* anti-CdI2-type Ti2O (P-3m1), at 4 GPa: GGA-PBEsol lattice constant a 2.933 Å, lattice constant c 4.702 Å, density 5.296 g/cm³, mean distance to the nearest neighbour 2.100 Å, shortest distance from O to its first shell of neighbours 2.100 Å, longest distance from O to its first shell of neighbours 2.100 Å; vs expt.: Ti2O (anti-CdI2 type, P-3m1) at ambient pressure: a = 2.96 Å (298 K); Ti2O (hexagonal, P-3m1) at ambient pressure: density = 5 g/cm³ (X-ray density)
* Pd2Ni2SiGe3 (Pm): MACE-MPA-0 (machine-learned potential) energy of formation -0.40 eV/atom
* lithium nitride (P6/mmm), +2% (0001) biaxial strain: r²SCAN lowest optical phonon at the zone centre (negative if imaginary) 68.89 cm⁻¹, mean electronic relative permittivity 5.128, long-wavelength refractive index (mean over directions) 2.264; vs expt.: unstrained Li3N (P6/mmm): refractive index = 2.12 (at 589 nm)
* nickel germanide (P63/mmc): LDA energy of formation -0.36 eV/atom
* Mg2Cd4S3Te3 (P3m1): GGA-PBEsol energy of formation -0.67 eV/atom
* MoSSe (P-6m2), -1.6% (0001) biaxial strain: r²SCAN calculated band gap 0.91 eV; vs expt.: MoSSe (P3m1): optical gap = 1.78 eV (film, 1 layer, 0 K, photoluminescence of the neutral exciton)
* Ga4AlAs5 (Cm): PBE0@PBE calculated smallest direct gap 1.675 eV; vs expt.: Al0.2Ga0.8As (alloy, F-43m): band gap = 1.76 eV (film, low temperature, -400 mV bias, photocurrent onset)
* strontium zirconate (P4mm): GGA-PBEsol lowest optical phonon at the zone centre (negative if imaginary) 61.52 cm⁻¹, mean electronic relative permittivity 4.561, long-wavelength refractive index (mean over directions) 2.136, birefringence (extraordinary less ordinary index) -0.019
* tetragonal PbTiO3 (P4mm), -2% biaxial strain in the (001) plane: GGA-PBEsol volume 13.0 Å³/atom; vs expt.: unstrained PbTiO3 (P4mm): volume = 12.66 Å³/atom (90 K, diffraction)
* Th2Ag (I4/mcm): GGA-PBEsol lowest optical phonon at the zone centre (negative if imaginary) 58.93 cm⁻¹
* Ru4AlGaO8 (F-43m): GGA-PBEsol density of states within about 0.4 eV of the Fermi level 0.565 states/eV per atom, spin polarisation near the Fermi level -35.77 %, largest spin moment on one atom 0.507 μB
* ZrHf3C3Sn (P3m1), at a pressure of 6 GPa: LAK density of states within about 0.2 eV of the Fermi level 0.421 states/eV per atom